r2SCAN gives CsKAu (C2/m) a cell volume per atom of 51.8 Å³/atom.

vdW-DF-cx gives NbSCl (P63mc, #186) a cell volume per atom of 19.1 Å³/atom.

r2SCAN gives KNO (P-1, #2) a cell volume per atom of 15.8 Å³/atom.

r2SCAN predicts that TiAl2Si (titanium aluminum silicide) (I4/mmm, #139) has a cell volume per atom of 14.8 Å³/atom.

r2SCAN gives KAcO2 (R-3m) a cell volume per atom of 20.2 Å³/atom.

r2SCAN+rVV10 gives Ti2CClF (P3m1, #156) a cell volume per atom of 13.3 Å³/atom.

r2SCAN+D4 gives (NO2)ClF4 (C2/m, #12) a cell volume per atom of 13.7 Å³/atom.

r2SCAN+rVV10 predicts that Rb2SnBr2Cl2 (I4/mmm, #139) has a cell volume per atom of 36.6 Å³/atom.

r2SCAN gives RbNaP3 (rubidium sodium phosphide) (Fmmm, #69) a cell volume per atom of 27.2 Å³/atom.

r2SCAN gives NaZnAs (sodium zinc arsenide) (P63/mmc, #194) a cell volume per atom of 21.7 Å³/atom.

r2SCAN+rVV10 gives Bi(BF4)F2 (P-1, #2) a cell volume per atom of 14.5 Å³/atom.

r2SCAN+rVV10 gives YP12I3 (P-1, #2) a cell volume per atom of 24.9 Å³/atom.

r2SCAN+rVV10 predicts that SrSn intermetallic (Cmcm, #63) has a cell volume per atom of 34.3 Å³/atom. As measured, it has a volume of 34.25 Å³/atom (diffraction).

r2SCAN predicts that MoTc2Al intermetallic (Fm-3m, #225) has a cell volume per atom of 14.5 Å³/atom.

PBEsol predicts that ZrCo3B2 (zirconium cobalt boride) (P6/mmm, #191) has a cell volume per atom of 10.0 Å³/atom. Experimentally, ZrCo3B2 (P6/mmm) has a volume of 10.39 Å³/atom (diffraction).

r2SCAN+rVV10 gives BaHfTeSe2 (Pnma, #62) a cell volume per atom of 29.6 Å³/atom.

r2SCAN predicts that Na2Cu2ZnTe3 (P63mc) has a cell volume per atom of 25.1 Å³/atom.

r2SCAN+rVV10 gives CsBi2CuS4 (cesium bismuth copper sulfide) (Cmc21, #36) a cell volume per atom of 25.9 Å³/atom. As measured, it has a volume of 26.35 Å³/atom (diffraction).

r2SCAN gives SrHgSn2O6 (Pmc21) a cell volume per atom of 12.9 Å³/atom.

optB86b-vdW predicts that Ca3Sb2I6 (R-3m, #166) has a cell volume per atom of 38.6 Å³/atom.

r2SCAN gives InSn intermetallic (P213, #198) a cell volume per atom of 27.9 Å³/atom.

r2SCAN+rVV10 predicts that RbIBrCl (Pnma) has a cell volume per atom of 34.0 Å³/atom.

r2SCAN predicts that Tl7Se (thallium selenide) (P4/mmm, #123) has a cell volume per atom of 29.7 Å³/atom.

vdW-DF3-opt2 gives Zr2H2O3 (R-3m, #166) a cell volume per atom of 10.9 Å³/atom.